Simulation summary

DFT (r2SCAN) run on Na2Pt3Sb (R-3m) finished: ρ = 11.05 g/cm^3, ΔE vs. competing phases = -1 meV/atom, E_coh = 4.13 eV per atom, DOS at the Fermi level = 0.32 per eV per atom
r2SCANh run on Mg4Hg3PbSi8P16 (I-4) finished: formation energy per atom = -0.30 eV per atom
DFT (r2SCAN) run on Sc2SnTe4 (C2/m) finished: net magnetic moment μ = 0.00 Bohr magnetons per atom
DFT (r2SCAN) run on Sc11Ga20MoO48 (F222) finished: incompressibility = 183 GPa
hybrid DFT (HSE06) run on chalcopyrite ZnGeAs2 (I-42d) finished: calculated minimum direct band gap = 1.04 eV, calculated Eg (with SOC) = 0.95 eV; vs experiment: band gap 1.15 eV
DFT (r2SCAN) run on zincblende GaP, neutral V_Ga, under gallium-rich conditions finished: ΔEf = 4.83 eV
DFT (r2SCAN) run on Nb5Cu(112) surface (Cmmm) finished: vacuum work function = 4.19 eV
DFT (r2SCAN) run on MnCoGe (Pnma) finished: ρ = 7.96 g/cm^3, ΔE vs. competing phases = 21 meV/atom, E_coh = 4.17 eV per atom
DFT (r2SCAN) run on InVO4 (P-1) finished: net magnetic moment μ = 0.00 Bohr magnetons per atom
DFT (r2SCAN) run on Hf2Nb2Rh (I4/mmm), dilute Mn solute finished: dilute heat of solution of Mn = 0.05 eV, solution energy of Mn referenced to its chemical potential at saturation = 0.34 eV, Mn impurity relaxation volume Ω_rel = 2.5 Å^3
the study of doping limits (r2SCAN, against HSE06's band edges) run on LiYOSe (P4/nmm) finished: E_CBM − E_pin for n-type doping = 0.13 eV, EF − EV at the p-type doping limit = 0.09 eV
DFT (r2SCAN) run on Fe2Zn (Cmcm) finished: net magnetic moment μ = 1.73 Bohr magnetons per atom
hybrid DFT (HSE06) run on InO(OH) (Pmn2_1) finished: calculated minimum direct band gap = 3.53 eV, calculated Eg (with SOC) = 3.53 eV; vs experiment: optical gap 3.7 eV (at an unstated temperature, by diffuse reflectance, on a powder)
G0W0 from r2SCAN run on orthorhombic SrSnO3 (Pnma) finished: bandgap calculated with G0W0 = 4.20 eV; vs experiment: band gap 4.27 eV (orthorhombic perovskite, indirect)
r2SCAN+rVV10 run on Mg2SnSiP4 (I-4) finished: net magnetic moment μ = 0.00 Bohr magnetons per atom
DFT (r2SCAN) run on Ta4In (C2/m) finished: incompressibility = 176 GPa